Computed values

## Mn5O8 (C2/m), -1% biaxial strain in the (001) plane
DFT-PBEsol results
remark: doubtful: this method may have relaxed the cell to another structure than the given one
largest spin moment on one atom: 3.876 μB
energy relative to the unstrained cell: 1.711 meV/atom
mean in-plane stress, positive in tension: -2.424 GPa
expt.: Mn5O8 (C2/m): ordered moment 3.8 μB (for Mn, give or take 0.2, the largest of three sites, at 9 K, by neutron diffraction, on a powder)

## NiFe2IrO6 (P-1)
PBE+U results
largest spin moment on one atom: 4.220 μB

## Ca2TiMnO6 (P4/mmm)
DFT-r2SCAN results
remark: not the ground state
largest spin moment on one atom: 2.731 μB

## MnFeAs2O7 (C2)
PBE+U results
largest spin moment on one atom: 4.640 μB

## SrCrI6O18 (R3)
DFT-r2SCAN results
largest spin moment on one atom: 2.080 μB

## GdAuAs2 (Cmce)
PBE+U results
largest spin moment on one atom: 6.890 μB

## rutile-type VF2, -0.5% biaxial strain in the (001) plane
DFT-PBEsol results
largest spin moment on one atom: 2.686 μB
energy relative to the unstrained cell: 0.474 meV/atom
mean in-plane stress, positive in tension: -0.764 GPa

## CsVAs2Te7 (C2)
vdW-DF-C09 results
largest spin moment on one atom: 2.032 μB

## Re2O4Cl5 (P1), -0.75% biaxial strain in the (001) plane
HSE06@PBE results
largest spin moment on one atom: 0.677 μB

## NaFeO2 (C2/m)
BLYP results
largest spin moment on one atom: 3.833 μB
expt.: NaFeO2 (β, Pna21): ordered moment 4.2 μB (for Fe, 290 K)

## Cd2MnTe3 (Cm), +3% uniaxial strain along [010]
DFT (LDA) results
largest spin moment on one atom: 4.564 μB

## NiAs-type CrTe (P63/mmc), -1% uniaxial strain along [11-20]
DFT-HSE06 results
largest spin moment on one atom: 3.924 μB
expt.: unstrained CrTe (NiAs type, P63/mmc): ordered moment 2.45 μB (for Cr)

## Sr6V3MnO14 (Amm2)
DFT-r2SCAN results
largest spin moment on one atom: 3.650 μB

## CoTiF6 (Fm-3m), -3% biaxial strain in the (001) plane
DFT-HSE06 results
remark: not the ground state
largest spin moment on one atom: 2.596 μB

## Mn5Au4Cu (Imma)
DFT-PBE results
largest spin moment on one atom: 3.860 μB

## Li6Mn2GeF18 (P321)
PBE+U results
largest spin moment on one atom: 2.970 μB

## Cr2O3 (R-3c)
revPBE results
largest spin moment on one atom: 2.563 μB
expt.: ordered moment 2.8 μB (for Cr, 4.2 K)

## Li2Mn3VO8 (Cmc2_1)
PBE+U results
largest spin moment on one atom: 3.850 μB

## AgCuCr2O4 (C2/m), +6.75% shear strain between [100] and [010]
PBE+rVV10L+U results
largest spin moment on one atom: 2.918 μB

## GdH3O3 (P6_3/m)
DFT-r2SCAN results
largest spin moment on one atom: 6.763 μB

## Tl3V5O14 (P31m)
PBE+U results
largest spin moment on one atom: 0.000 μB

## NiPS3 (C2/m)
PBE+D3(BJ) results
largest spin moment on one atom: 1.079 μB
expt.: ordered moment 1.05 μB (for Ni, by neutron diffraction)

## RbCoAlF6 (Imma)
DFT-r2SCAN results
largest spin moment on one atom: 2.770 μB

## PtCrO3 (R-3)
DFT-r2SCAN results
largest spin moment on one atom: 2.970 μB